First-principles data

Compound; Space group; System; observed; Theory; Remark; Result
orthorhombic AuMgO₂; Cmmm, orthorhombic; -; -; r2SCAN; -; "density of states within about 0.4 eV of the Fermi level 0.240 states/eV per atom; shear modulus (Hill average) 59.34 GPa; Young's modulus (Hill average) 157.5 GPa; Poisson's ratio (Hill average) 0.327; longitudinal speed of sound in a polycrystal 5.127 km/s; transverse speed of sound in a polycrystal 2.599 km/s"
cubic FeNiRh₄S₈; F4̄3m, cubic; -; -; HSE06; doubtful; calculated band gap 0.63 eV
tetragonal Fe₂Ir₉Rh; P4/mmm, tetragonal; neutral missing rhodium atom (V_Rh), 48-site supercell; -; PBEsol; doubtful: the cell isn't fully relaxed; "density of states within about 0.4 eV of the Fermi level 1.094 states/eV per atom; spin polarisation near the Fermi level 9.67 %; net spin moment of the cell 7.351 μB; largest spin moment on one atom 2.243 μB"
orthorhombic Cu₂GeS₃; Imm2, orthorhombic; antimony at the sulfur position (Sb_S) (next to 3 Cu and 1 Ge), on 1 of 15 sublattice sites; -; HSE06; -; substitution energy 2.36 eV
Cs2PbGeBr6; I4/mmm; Cl substituting for Br, 1 in 18; -; PET-OMat-S (machine-learned potential); -; substitution energy -0.44 eV
LaNiCuSi2; P4/nmm; -; -; HSE06; -; calculated band gap 0.00 eV
trigonal F₆Na₂Ru; P3̄1m, trigonal; -; -; r2SCAN; -; largest spin moment on one atom 1.330 μB
rhombohedral AlPdY₄Zn₂; R3̄m, rhombohedral; (101̄0)-oriented surface, film 5.7 angstroms in thickness; -; HSEsol; -; work function 3.23 eV
V2MoMn; Fm-3m; (110) surface, 8.3 Å film; -; r2SCAN; -; surface energy 3.06 J/m²
Al₃MnNi₂; -; (110)-oriented slab, approximately 8 Å thick, with In on the outermost Al sites; -; TM; -; work function 4.20 eV
tetragonal Ag₉Cu; P4/m, tetragonal; (101)-oriented surface, film 13.5 angstroms in thickness; -; v2-sregTM; doubtful: the k-mesh, or the interpolation on it, may be too coarse; density of states within about 0.2 eV of the Fermi level 0.299 states/eV per atom
tetragonal FeNi₇; P4/mmm, tetragonal; -; -; TASK; -; "density of states within about 0.4 eV of the Fermi level 0.990 states/eV per atom; spin polarisation near the Fermi level -74.18 %; largest spin moment on one atom 3.259 μB"
monoclinic Au₃Ge₂Sn₂; C2/m, monoclinic; -; -; r2SCAN+SOC; doubtful: it includes the strain energy of another functional's geometry; formation energy 0.03 eV per atom
tetragonal GaRuScZr; P4mm, tetragonal; neutral zirconium-on-gallium antisite (Zr_Ga), vs. pure elements, 32 atoms/cell; -; HSE06; doubtful: it includes the strain energy of another functional's geometry; formation energy 2.04 eV
Cu4ZnCdGe2S4Te4; P1; -; -; MACE-MPA-0 (machine-learned potential); -; elastic Debye temperature 219.3 K
monoclinic Br₄HgTl₂; C2/m, monoclinic; (001)-oriented surface, film 22.2 angstroms in thickness; -; LDA; -; ionization energy 5.90 eV
tetragonal ordered Mg₀.₅Hg₀.₂₅Zn₀.₂₅Se; I4̄2m, tetragonal; copper at the magnesium position (Cu_Mg), on 1 of 8 sublattice sites; -; PBEsol+SOC; doubtful; "net spin moment of the cell 0.049 μB; largest spin moment on one atom 0.016 μB"
cubic CoMn₂Sn; F4̄3m, cubic; (110)-oriented surface, film 4.2 angstroms in thickness; -; PBEsol; -; "mean distance to the nearest neighbour 2.515 Å; distance between the film's outermost nuclei 3.067 Å; shortest distance between two atoms 2.444 Å"
tetragonal InIr₄TlU₄; P4/m, tetragonal; -; -; LDA; -; "density of states within about 0.4 eV of the Fermi level 2.372 states/eV per atom; spin polarisation near the Fermi level 17.58 %; largest spin moment on one atom 0.427 μB"
monoclinic AlPS₄; C2/m, monoclinic; neutral missing sulfur atom (V_S) (3-fold site), 48-site supercell; -; r2SCAN+D3(BJ); -; largest shift of a host atom 0.438 Å
monoclinic Cl₆MgMnRb; C2, monoclinic; (100)-oriented surface, film 6.5 angstroms in thickness; -; PBEsol+DMFT; -; "largest lasting moment of a d shell in the paramagnet 4.052 μB; largest instantaneous moment of a d shell 4.139 μB"
damiaoite (In₂Pt); -; manganese at the platinum position (Mn_Pt), on 1 of 8 sublattice sites; -; OFR2; -; substitution energy 2.23 eV
orthorhombic FePt₃Si₄Y₂; C222, orthorhombic; lutetium at the yttrium position (Lu_Y), on 1 of 6 sublattice sites; -; HSE06; -; density of states within about 0.4 eV of the Fermi level 0.286 states/eV per atom
trigonal CoPd; P3m1, trigonal; -; Co0.5Pd0.5 (alloy, Fm-3m): ordered moment 1.97 μB (for Co, magnetic diffuse neutron scattering); LDA+SOC; -; "density of states within about 0.4 eV of the Fermi level 1.181 states/eV per atom; largest spin moment on one atom 1.788 μB; largest orbital moment on one atom, in size 0.106 μB"